First-principles data

Formula; Symmetry; Case; Theory; Remark; Result; experiment
AuRb5O2Te; No. 123; -; SevenNet-l3i5 (machine-learned potential); -; "stiffness matrix element C44 5.49 GPa; VRH Poisson's ratio 0.316; speed of sound (longitudinal, polycrystalline) 2.716 km/s; vt (polycrystal) 1.407 km/s; elastic-constant Debye temperature TD 143.6 K"; -
Bi2Sn6Au3Sb; No. 12; -; r2SCAN; -; cell volume per atom 26.5 Å³ per atom; -
Al2O3; No. 36; -; HSE06; -; theoretical direct gap Eg,dir 5.998 eV; Al2O3 (α (sapphire), R-3c): band gap = 8.8 eV
Sr2MgMoO6; I4/m; -; HSE06; -; theoretical VBM–CBM gap 3.65 eV; band gap = 2.7 eV (powder, diffuse reflectance)
Cu2GeTe3; Imm2; +2% biaxial strain in the (010) plane, other dimensions held; PBEsol; -; "N(E) within ~0.2 eV of EF 0.209 states/eV per atom; strain energy per atom 8.534 meV/atom; ⟨σ∥⟩ (tension positive) 2.464 GPa"; -
AlGa3Sb2PN; No. 6; -; MACE-MPA-0 (machine-learned potential); doubtful: it relaxed to a cell whose proportions differ from the given one's by over 8%; cell volume per atom 21.2 Å³ per atom; -
TlSbF4; No. 5; -1% biaxial strain in the (001) plane; HISS; -; theoretical direct gap Eg,dir 5.893 eV; -
Pd3Pt6ScY2; No. 12; -; PBEsol; without LO-TO splitting; ω_max(Γ) 226 1/cm; -
MnGe4S2Se3; R3m; -; PBEsol; not the ground state; net magnetic moment μ 0.50 μB/atom; -
AlMo2Nb; No. 40; -; r2SCAN; -; "calculated density 8.167 g/cm^3; nearest-neighbor distance averaged over all atoms 2.578 Å; unit cell dimension a 5.034 Å; unit cell dimension b 7.091 Å; length of lattice vector c 7.105 Å; ⟨d⟩ from the Nb site to its 14 NNs 2.922 Å"; -
Sn2AuRh; No. 164; -; LDA; doubtful; ⟨vF⟩ 8.504 10⁵ m/s; -
TiSiO4; Pnc2; -; PBEsol; -; compression modulus 263 GPa; -
Na3TaSe2Po2; Fmm2; -; PET-MAD-S 1.6 (machine-learned potential); -; compression modulus 19 GPa; -
HgLiBr3; No. 12; +0.5% biaxial strain in the (001) plane; HSE06+D3(BJ); -; cell volume per atom 28.0 Å³ per atom; -
ZnMo4GeC2; No. 187; -; rSCAN; -; formation energy from the elements -0.10 eV/atom; -
GaCuSiSe4; No. 82; -; PBEsol; -; cell volume per atom 22.6 Å³ per atom; -